Simulation summary

W₂Mo₂S₃Te₅ (space group Pm)
functional: PBE+D3(BJ)
calculated Eg (direct): 0.900 eV

B2 AuCd, +0.8% biaxial strain in the (001) plane
functional: GGA-PBE
V/N: 19 Å³/atom
experimental value: unstrained AuCd (Pm-3m): volume 18.30 Å³/atom (diffraction)

Cs₂PtCl₃I₃ (space group R3m)
functional: HSE06@PBE
calculated Eg (direct): 2.116 eV

MnFe₃ (space group Cmmm)
functional: GGA-PBEsol
remark: doubtful
V/N: 10 Å³/atom

rock-salt CsCl
functional: GGA-PBEsol
calculated density: 3.420 g/cm3
mean nearest-neighbour (NN) spacing: 3.445 Å
lattice constant a: 6.889 Å
mean distance d_avg of the 6 nearest atoms from the Cl site: 3.445 Å
experimental value: density 3.23 g/cm³ (halite type, high-temperature phase), a = 7.02 Å (rocksalt)

HFeSe₂ (space group Pnnm), +2% biaxial strain in the (001) plane
functional: GGA-PBE
net magnetization: 0.3 μ_B/atom

ε-ZrH2 (space group I4/mmm)
functional: GGA-PBEsol
V/N: 9 Å³/atom
experimental value: volume 9.09 Å³/atom (diffraction)

In4PAs2Sb (space group Amm2)
functional: GGA-PBEsol
remark: doubtful: it includes the strain energy of another functional's geometry
formation energy: -0.1 eV atom⁻¹

ZrTi3O8 (space group Cm)
functional: GGA-PBE
min. Zr–1NN distance: 2.016 Å
maximum first-shell Zr–neighbour separation r_max: 2.183 Å

GeSb2Se2Te2, sheet
functional: PW91
remark: doubtful: the gap is so narrow that the bands may be crossed or inverted
calculated Eg: 0.1 eV

Cu2ClI (space group Pmc21)
functional: GGA-PBE
bulk modulus: 41 GPa

FeMoPBi (space group Pm)
functional: vdW-DF-C09
V/N: 17 Å³/atom

Li₂HfMoO₆ (space group C2), -0.8% biaxial strain in the (010) plane
functional: GGA-PBE
V/N: 12 Å³/atom

InGaN₂ (space group R3m)
functional: HSE06@PBE
calculated Eg: 1.2 eV
experimental value: In0.5Ga0.5N (alloy, wurtzite, P63mc): band gap 1.75 eV (film, 295 K, optical absorption)

TiHf₂NbC₄ (space group C2/m), +1.6% biaxial strain in the (100) plane
functional: r²SCAN
V/N: 12 Å³/atom

epsilon-GaTe (space group P6̄m2)
functional: PBE+D3(BJ)
remark: doubtful: the gap is so narrow that the bands may be inverted
electron effective mass: 0.35 m0